First-principles data

formula; symmetry; system; method; remark; result; experiment
(1 0 0)-oriented In3GaAlSb5 surface; Imm2, #44; 9.0 Å thick layer; LDA; doubtful: it includes the strain energy of another functional's geometry; γ_surf 0.59 J m⁻²; -
bowieite (rhodium sesquisulfide); -; (0 1 0) facet, 6.0 Å thick layer; r2SCAN; -; electron work function 5.53 eV; -
Hf2RhAu3; P4mm; neutral Au vacancy (next to 1 Au, 5 Hf and 4 Rh), 24-atom cell, from the pure elements; HSE06; doubtful: it includes the strain energy of another functional's geometry; defect formation energy 1.87 eV; -
TaIrCoAl; P4mm; neutral Co-on-Ta antisite, 32-atom cell; TASK; -; D(E) averaged from about 0.4 eV below to about 0.4 eV above EF 0.524 states/eV per atom; -
(1 0 0)-oriented Zr2Sb surface; I4/mmm, #139; 6.1 Å thick layer; r2SCAN; -; D(E) averaged from about 0.2 eV below to about 0.2 eV above EF 1.315 states/eV per atom; -
Mg3Y3PtSi2; P-62m, #189; neutral Pt-on-Mg antisite, 27-atom host supercell, chemical potentials taken from the elemental phases; r²SCAN+D3(BJ); doubtful: it includes the strain energy of another functional's geometry; defect formation energy -0.63 eV; -
Y2CoSi2; C2/m; -; r2SCAN; -; magnetization M 0.27 μ_B/atom; -
Ba2SrMnS4O2; I4/mmm, #139; -; HSE06; -; calculated E_gap 0.00 eV; -
CdHg3ZnTe5; R3m; (11-20) surface, 4.5 Å film; BEEF-vdW; doubtful: it includes the strain energy of another functional's geometry; γ_surf 0.13 J m⁻²; -
InAl2P2As; Cm, #8; -; PET-OMat-S (machine-learned potential); -; formation energy per atom -0.46 eV per atom; -
VNi2Si3; P-4m2, #115; substitutional Nb impurity at the vanadium site, sublattice concentration 1/4; PBEsol; -; D(E) averaged from about 0.4 eV below to about 0.4 eV above EF 0.605 states/eV per atom; -
NaCl-type copper(II) oxide; -; -; r²SCAN-L; -; D(E) averaged from about 0.4 eV below to about 0.4 eV above EF 0.765 states/eV per atom; -
Ca2CoPt3Si4; P-4m2, #115; neutral Si-site vacancy (site 1 of 3), 30 atoms per supercell; PBEsol+DMFT; -; "maximum dynamically screened moment of a d shell in the paramagnetic state 0.428 μB; largest instantaneous d-shell moment m_inst 1.423 μB"; -
Sn3S4Se2; C2/m; -; SevenNet-l3i5+D3(BJ) (machine-learned potential); -; bulk modulus B 32 GPa; -
(0 0 1)-oriented RuSeTe surface; P213, #198; 9.2 Å thick layer; r2SCAN; -; conduction band minimum below the vacuum level 4.33 eV; -
Bi2Te2Se; P21/m; -; PBEsol; -; atomic volume 32.2 Å^3/atom; -
(1 1 0)-oriented YAgCu surface; I4mm, #107; 7.5 Å thick layer; HSE06; doubtful: it includes the strain energy of another functional's geometry; γ_surf 1.00 J m⁻²; -
Ag2AlTe3; Cc; (010) surface, 19.9 Å film; HSE06; -; D(E) averaged from about 0.2 eV below to about 0.2 eV above EF 0.514 states/eV per atom; -
SrVZnF6; P312, #149; -; vdW-DF-cx; doubtful: it includes the strain energy of another functional's geometry; formation energy per atom -3.07 eV per atom; -
(1 0 0)-oriented Cr3Pd7 surface; C2/m, #12; 13.5 Å thick layer; r²SCAN+rVV10; not the ground state; electron work function 4.31 eV; -
antiferrodistortive strontium titanium oxide; -; substitutional Pt impurity at the Ti site, sublattice concentration 1/8; HSE06; -; "calculated largest Eg near the Fermi energy 3.306 eV; calculated E_LUMO − E_HOMO 3.306 eV"; undoped SrTiO3 (perovskite, I4/mcm): band gap 3.26 eV (single crystal, 3 K, optical absorption)
IrO3; R-3c; -; vdW-DF2; -; D(E) averaged from about 0.2 eV below to about 0.2 eV above EF 0.485 states/eV per atom; -
Mo4S5Se2Te; -; substitutional Cl impurity at the Se site (site 2 of 2) in a sheet, sublattice concentration 1/8; PBEsol; -; "total magnetization of the cell 1 μB; largest atomic spin magnetic moment 0.292 μB"; -
(1 0 0)-oriented UCu2Ge2 surface; I4/mmm, #139; 4.0 Å thick layer; PBEsol+SOC; -; magnetization M 0.47 μ_B/atom; -
(0 0 1)-oriented CaPd4Ge2 surface; P42/mnm, #136; 5.8 Å thick layer; r2SCAN; -; calculated E_gap 0.00 eV; -
Ir5In2Sn5; I4mm, #107; -; r2SCAN; -; "lattice parameter a 8.596 Å; length of lattice vector c 6.467 Å"; -
calcium pyrotantalate; Fd-3m, #227; substitutional Fe impurity at the Ta site, sublattice concentration 1/8; PBEsol0; -; "calculated E_LUMO − E_HOMO 1.236 eV; total magnetization of the cell 3 μB; largest atomic spin magnetic moment 2.780 μB"; -
(0 1 0)-oriented WMo4Ge10 surface; Fmmm, #69; 8.2 Å thick layer; r2SCAN; -; γ_surf 1.53 J m⁻²; -
Ta4Nb3W; P4/mmm; -; PBEsol; -; D(E) averaged from about 0.4 eV below to about 0.4 eV above EF 1.230 states/eV per atom; -
Ba4Nb2O9; P63/m, #176; substitutional Cs impurity at the Ba site (site 3 of 3), sublattice concentration 1/8; PBEsol; -; "total magnetization of the cell 1 μB; largest atomic spin magnetic moment 0.233 μB"; -
IrGa4Al; I4/mcm, #140; -; AM05; -; D(E) averaged from about 0.4 eV below to about 0.4 eV above EF 0.357 states/eV per atom; -
V3W5; P4/mmm, #123; -; MACE-MPA-0 (machine-learned potential); -; formation energy per atom -0.09 eV per atom; -